r2SCAN meta-GGA gives Cu2ZnSnS4 [I-42m] (+1.5% uniaxial strain along [100]) a lowest optical-branch frequency at the BZ center (negative for an imaginary mode) of 74.18 cm-1, a κl,avg (300 K) of 9.589 W/m·K, an in-plane (⊥ c) lattice thermal conductivity at room temperature of 10.06 W/m·K, a c-axis lattice thermal conductivity at room temperature of 8.645 W/m·K and a κl,avg (300 K, no isotope scattering) of 9.707 W/m·K. Experiment gives unstrained Cu2ZnSnS4 (I-42m) a thermal conductivity of 3 W/(m K) (300 K, measured total conductivity of a poor electrical conductor).
HSE06 hybrid DFT predicts that Ga4NP2Bi [Pmm2] has a lowest optical-branch frequency at the BZ center (negative for an imaginary mode) of 45.10 cm-1.
HSE06 hybrid DFT predicts that Li3Ga [Fm-3m] (at 3 GPa) has a lowest optical-branch frequency at the BZ center (negative for an imaginary mode) of 235.6 cm-1.
HSE06 hybrid DFT predicts that Ta4ZrRh [P4/mmm] has a lowest optical-branch frequency at the BZ center (negative for an imaginary mode) of 68.10 cm-1.
SevenNet-l3i5 (machine-learned potential) gives Rh3Sn [I4/mmm] (-2% biaxial strain in the (100) plane) a lowest optical-branch frequency at the BZ center (negative for an imaginary mode) of 102.1 cm-1.
DFT (PBEsol) predicts that In4AsPSb2 [I-4] (uniaxial strain ε = -1% along [001]) has a lowest optical-branch frequency at the BZ center (negative for an imaginary mode) of 42.94 cm-1.
rVV10 predicts that Hf2TiSe3Te3 [P3m1] (+4.5% uniaxial strain along [11-20], other dimensions held) has a lowest optical-branch frequency at the BZ center (negative for an imaginary mode) of 15.58 cm-1.
r2SCAN meta-GGA predicts that Na2TaNbO6 [Imm2] has a lowest optical-branch frequency at the BZ center (negative for an imaginary mode) of -125.4 cm-1, a mean electronic dielectric constant ε∞ of 4.665 and a static refractive index n(0) averaged over directions of 2.160.
r²SCAN+D3(BJ) predicts that YOH [R-3m] has a lowest optical-branch frequency at the BZ center (negative for an imaginary mode) of 133.6 cm-1, a mean electronic dielectric constant ε∞ of 4.342, a static refractive index n(0) averaged over directions of 2.084 and a Δn (ne − no) of -0.056.
HSE06 hybrid DFT predicts that MgHgBeS3 [Imm2] has a lowest optical-branch frequency at the BZ center (negative for an imaginary mode) of 43.25 cm-1.
MACE-MPA-0 (machine-learned potential) gives Nb5Mo [Cmmm] (uniaxial strain ε = -3.6% along [010]) a lowest optical-branch frequency at the BZ center (negative for an imaginary mode) of 129.7 cm-1.
HSE06 hybrid DFT gives AgLaYAl [F-43m] a lowest optical-branch frequency at the BZ center (negative for an imaginary mode) of 67.80 cm-1.
PET-OMat-S (machine-learned potential) gives In6NP2As3 [P3m1] a lowest optical-branch frequency at the BZ center (negative for an imaginary mode) of 28.21 cm-1.
DFT-LDA gives BaSrSi [F-43m] a lowest optical-branch frequency at the BZ center (negative for an imaginary mode) of 98.62 cm-1.
PET-OMat-S (machine-learned potential) predicts that TaV2N [C2/m] has a lowest optical-branch frequency at the BZ center (negative for an imaginary mode) of 168.3 cm-1.
r2SCAN meta-GGA predicts that B3GaSb4 [P3m1] has a lowest optical-branch frequency at the BZ center (negative for an imaginary mode) of 48.19 cm-1.